Computed values

formula, space group, system, theory, remark, result, experimental value
Y2RuCo3, R-3m, constrained to the Sc2RuCo3 lattice, HISS, -, magnetization M 0.81 μ_B/atom, -
HfRhNiCu, Pmmm, (001) in-plane biaxial strain of -0.8%, r2SCAN+rVV10, -, theoretical band gap 0.00 eV, -
Ba4SnGeSeS7, P1, -, GGA-PBEsol, -, longitudinal sound velocity vl (polycrystalline) 3.292 km s⁻¹; isotropic aggregate VS 1.785 km s⁻¹; θD from the mean sound velocity 195.0 K, -
CaZrB4, P6/mmm, -, GGA-PBEsol, -, compression modulus 174 GPa, -
HfZrMo2Ge2, I4mm, -, r²SCAN, -, ρ_calc 9.583 g/cm^3; mean nearest-neighbour distance 2.728 angstrom; a 3.833 angstrom; unit-cell edge length c 14.32 angstrom; average distance from the Mo site to its 8 nearest neighbors 2.712 angstrom, -
YScAg2, P4/mmm, -, GGA-PBEsol, -, V/N 21.2 Å3/atom, -
MgZnSi2Sb3P, P1, -, GGA-PBEsol, -, V/N 25.9 Å3/atom, -
Pb3SnO6, R-3, "+2% [11-20] uniaxial strain, lateral dimensions fixed", HSE, -, theoretical smallest direct gap 2.268 eV, -
Sb4Se3, R-3m, "ε_[1-100] = -2%, uniaxial", optPBE-vdW, -, V/N 29.7 Å3/atom, -
BaZn2O3, Immm, constrained to the SrZn2O3 lattice, HSE, -, theoretical smallest direct gap 3.798 eV, -
ScInBiO2, I4mm, +2.4% biaxial strain in the (001) plane, DFT-LDA, -, DOS within ~0.2 eV of EF 0.246 states/eV per atom, -
Hf4C2AsSe, P-6m2, -, GGA-PBEsol, -, "min. optical phonon freq. at Γ (imag. as negative) 76.84 cm-1; ρab (phonon-limited, 300 K) 18.86 μΩ cm; phonon contribution to the c-axis resistivity at 300 K 41.34 μΩ cm; total EPC strength λ 0.293; average distance an electron travels between collisions at 300 K 8.848 nm", -
CdHg3Zn4Se8, P3m1, -, r²SCAN, -, V/N 25.9 Å3/atom, -
NaLaHfSnO6, R3, -, WC, doubtful, orientationally averaged effective hole mass (harmonic average) 2.961 mₑ, -
Ti2Nb, Cmcm, -, OFR2, -, V/N 17.3 Å3/atom, -
HfPtGe2, P4/nmm, -, mBEEF, -, DOS within ~0.2 eV of EF 0.465 states/eV per atom, -
HfTi2Zn, P4/mmm, -, GGA-PBEsol, -, V/N 16.8 Å3/atom, -
tin dioxide, Ibam, P = 6 GPa, PET-MAD-S 1.6+D3(BJ) (machine-learned potential), without LO-TO splitting, highest Γ-point phonon frequency 692 cm-1, SnO2 (P42/mnm) at ambient pressure: highest zone-centre phonon = 781 cm⁻¹ (Raman)
CaPbScIn, F-43m, -, SOGGA, without LO-TO splitting, highest Γ-point phonon frequency 186 cm-1, -
CdGa2GeAs4, I-42m, -, GGA-PBEsol, -, modulus of rigidity (Hill average) 35.07 GPa; E_Hill 89.00 GPa; elastic tensor component C11 97.31 GPa; elastic tensor component C12 47.92 GPa; elastic tensor component C13 48.45 GPa; elastic tensor component C33 93.17 GPa, -
Hf2S3Se, C2/m, -, r2SCAN+D3(BJ)-ATM, -, theoretical smallest direct gap 1.215 eV, -
Sr3CaSe8, P2, "ε_[001] = +1.6%, uniaxial", HSE, -, theoretical smallest direct gap 1.450 eV; elastic strain energy 0.671 meV/atom; tension-positive uniaxial stress 0.462 GPa, -
CdZn3Se2STe, Cm, -, GGA-PBEsol, -, electron effective mass 0.09 mₑ, -
wurtzite-stannite Cu2CdSiSe4, -, "ε_[100] = +2%, uniaxial", HSE, -, theoretical band gap 1.54 eV, -
K2AgSbO4, I-4, (001) in-plane biaxial strain of +2%, r²SCAN, -, V/N 18.5 Å3/atom, -
Lu2N, R-3m, -, GGA-PBEsol, -, bulk resistivity at room temperature 26.3 μΩ cm, -
SrYAgTe3, Cmcm, -, PET-OMAD-S+D3(BJ) (machine-learned potential), -, modulus of rigidity (Hill average) 20.88 GPa; E_Hill 54.31 GPa; Poisson's ratio (Hill) 0.301; longitudinal sound velocity vl (polycrystalline) 3.323 km s⁻¹; isotropic aggregate VS 1.774 km s⁻¹; θD from the mean sound velocity 194.7 K, -
MgMn2Hg2Te5, Imm2, -, GGA-PBEsol, not the ground state, theoretical band gap 0.00 eV, -
Au4H4SeS3, Cm, -, PET-OMat-S+D3(BJ) (machine-learned potential), -, modulus of rigidity (Hill average) 3.83 GPa; E_Hill 10.87 GPa; maximum phonon frequency at Γ (simulation cell) 2419 cm-1; Poisson's ratio (Hill) 0.418, -
YbNi4Cd, F-43m, (111) in-plane biaxial strain of -1%, SevenNet-0 (machine-learned potential), -, min. optical phonon freq. at Γ (imag. as negative) 95.95 cm-1, -
CdY2SiO6, R-3, on the lattice of CdLa2SiO6, HSE, without LO-TO splitting, highest Γ-point phonon frequency 695 cm-1, -
LaPt4Ag, F-43m, -, GGA-PBEsol, without LO-TO splitting, highest Γ-point phonon frequency 237 cm-1, -